With DFT (r2SCAN), we obtain for GdMgSn in I4/mmm a modulus of elasticity in shear of 39 GPa and an E of 97 GPa.

Calculations on MgHfO₃ in R3̄ with hybrid DFT (HSE06) yield a calculated energy band gap of 6.77 eV.

With DFT (r2SCAN), we obtain for Cs₄MnS₄ in P2/m a ΔH_f of -1.17 eV/atom.

Calculations on Sr3In in Fm-3m with DFT (r2SCAN) yield an average volume per atom of 40.0 A^3/atom.

Calculations on wolframite-type NaScW₂O₈ with DFT (r2SCAN) yield an average volume per atom of 12.1 A^3/atom.

With r2SCAN+rVV10, we obtain for CrO(OH) in Cmc21 an average volume per atom of 8.7 A^3/atom. Measurements on CrO(OH) (Pmn21) find a volume of 7.70 Å³/atom (diffraction).

With r2SCAN+rVV10, we obtain for MnBe2P2 in P-4m2 a ΔH_f of -0.38 eV/atom.

With DFT (PBE), we obtain for K₃NbSe₄ in P4̄2₁c a ΔH_f of -1.12 eV/atom.

Calculations on Li₂SiN₂ in P3̄m1 with DFT (r2SCAN) yield a net magnetic moment μ of 0.00 μB per atom.

With r2SCAN+rVV10, we obtain for ordered K₁.₅Na₀.₅P₃ in F222 a ρ of 2.06 g/cm³ and an atomization energy per atom of 3.03 eV/atom.

Calculations on B₃PS₃ in C222₁ with DFT (r2SCAN) yield a ρ of 2.84 g/cm³, a decomposition energy ΔE_d (compound minus competing phases) of 85 meV per atom and an atomization energy per atom of 4.81 eV/atom.

Calculations on BaCrS₂ in P4/nmm with r2SCAN+rVV10 yield a maximum local moment m_max of 3.28 μB, a magnetization of 0.00 T, a magnitude of the spin polarisation P at the Fermi energy of 0.0 % and a ferromagnetic stabilization energy relative to the lowest competing magnetic order of -5 meV per magnetic atom.